{"formula": "(0 1 0)-oriented monoclinic zirconium titanate surface", "sg": "#7", "case": "9.9 Å thick film", "xc": "MACE-MPA-0 (machine-learned potential)", "surface energy γ [J m⁻²]": 0.6}
{"formula": "cubic MgSn3Se4", "sg": "#221", "xc": "GGA-PBE", "bulk modulus K [GPa]": 50}
{"formula": "(1 0 0)-oriented orthorhombic perovskite magnesium metagermanate surface", "case": "7.7 Å thick film", "xc": "SevenNet-0 (machine-learned potential)", "surface energy γ [J m⁻²]": 1.2}
{"formula": "(0001)-oriented trigonal Au3Mg2 surface", "sg": "#164", "case": "11.2 Å thick film", "xc": "GGA-PBEsol", "average nearest-neighbor distance [angstrom]": 2.694, "film thickness t from the outermost nuclear positions [angstrom]": 8.982, "shortest interatomic contact [angstrom]": 2.653}
{"formula": "monoclinic Ge4SnSiN8", "sg": "#6", "xc": "GGA-PBE", "volume per atom [Å³ per atom]": 13}
{"formula": "ZnO", "sg": "P42/mnm", "case": "neutral H interstitial, 32-atom cell", "xc": "GGA-PBE", "maximum host-atom displacement [angstrom]": 0.906}
{"formula": "hexagonal NbSiC2", "sg": "#186", "case": "neutral silicon antisite on the carbon site (next to 1 Nb and 3 Si), cell size N_atoms = 32", "xc": "vdW-DF-C09", "electronic density of states near the Fermi level (within about 0.4 eV) [states/eV per atom]": 0.366}
{"formula": "trigonal carborundum", "sg": "#156", "case": "substitutional boron on the carbon site (site 1 of 5), 1/20 substitution", "xc": "SevenNet-l3i5 (machine-learned potential)", "ΔE_sub [eV]": 1.7}
{"formula": "rhombohedral cobalt titanium trioxide", "sg": "#148", "xc": "GGA-PBEsol", "net spin moment [μ_B/atom]": 0.6}
{"formula": "monoclinic ZnCd2Sn3O6", "sg": "#8", "xc": "DFT-LDA", "hole eff. mass (directional harmonic avg.) [m_e]": 0.310}
{"formula": "gupeiite (triiron silicide)", "case": "(1 1 0) facet, 4.0 Å thick film", "xc": "GGA-PBEsol", "electronic density of states near the Fermi level (within about 0.2 eV) [states/eV per atom]": 1.089, "electron spin polarization in an energy window around E_F [%]": -57.21, "maximum site-projected spin moment [Bohr magnetons]": 2.719}
{"formula": "monoclinic cobalt(II) tantalate", "sg": "#12", "xc": "MACE-MPA-0 (machine-learned potential)", "volume per atom [Å³ per atom]": 13, "expt.": "CoTa2O6 (P42/mnm): volume 11.43 Å³/atom (diffraction)"}
{"formula": "monoclinic W2S3Se", "sg": "#8", "xc": "PBE+D3(BJ)", "a-axis length [angstrom]": 25.25, "b [angstrom]": 3.184, "unit-cell parameter c [angstrom]": 5.509, "crystal density [g cm⁻³]": 8.342, "average nearest-neighbor distance [angstrom]": 2.427, "β (conventional cell) [degrees]": 102.5}
{"formula": "(11-20)-oriented rhombohedral InGaAl2Sb4 surface", "sg": "#160", "case": "8.8 Å thick film", "xc": "GGA-PBEsol", "E_vac − E_VBM [eV]": 4.7}
{"formula": "(11-20)-oriented trigonal CaGaGeH surface", "sg": "#156", "case": "8.3 Å thick film", "xc": "SevenNet-l3i5 (machine-learned potential)", "surface energy γ [J m⁻²]": 0.7}
{"formula": "trigonal HfSeTe", "sg": "#156", "xc": "PBE+D3(BJ)", "volume per atom [Å³ per atom]": 26}
{"formula": "(11-20)-oriented rhombohedral Li2SbNbO6 surface", "sg": "#148", "case": "5.1 Å thick film", "xc": "GGA-PBEsol", "computed band-gap energy [eV]": 2.6}
{"formula": "cubic Si4Ge3C", "sg": "#215", "case": "substitutional nitrogen on the germanium site, 1/12 substitution", "xc": "GGA-PBEsol", "a-axis length [angstrom]": 5.151, "⟨d⟩ from the doped site to its 4 NNs [angstrom]": 1.970, "relative change in mean atomic volume [%]": -4.664}
{"formula": "rhombohedral CsBe2BO3F2", "sg": "#155", "case": "neutral cesium interstitial, cell size N_atoms = 36", "xc": "AM05", "total spin moment m_s of the cell [Bohr magnetons]": 1, "maximum site-projected spin moment [Bohr magnetons]": 0.105}
{"formula": "monoclinic In4AlAs5", "sg": "#8", "case": "neutral vacant indium site (site 1 of 4), 30-atom supercell, elemental reference states", "xc": "GGA-PBE", "remark": "doubtful", "energy of formation [eV]": 3.2}
{"formula": "tetragonal Zn2SeS", "sg": "#115", "case": "substitutional phosphorus on the sulfur site, 1/8 substitution", "xc": "r2SCAN meta-GGA", "remark": "doubtful", "ΔE_sub [eV]": 2.4}
{"formula": "(10-10)-oriented rhombohedral MgZnSe2 surface", "sg": "#166", "case": "5.5 Å thick film", "xc": "HSEsol", "E_vac − E_VBM [eV]": 5.7}
{"formula": "monoclinic Sb4Se3Te3", "sg": "#8", "xc": "rSCAN", "remark": "doubtful: it includes the strain energy of another functional's geometry", "ΔH_f [eV atom⁻¹]": 0.0}
{"formula": "monoclinic CdHgCl4", "sg": "#12", "case": "freestanding sheet, 1L nanosheet", "xc": "PBE+D3(BJ)", "energy of cleavage [J m⁻²]": 0.2}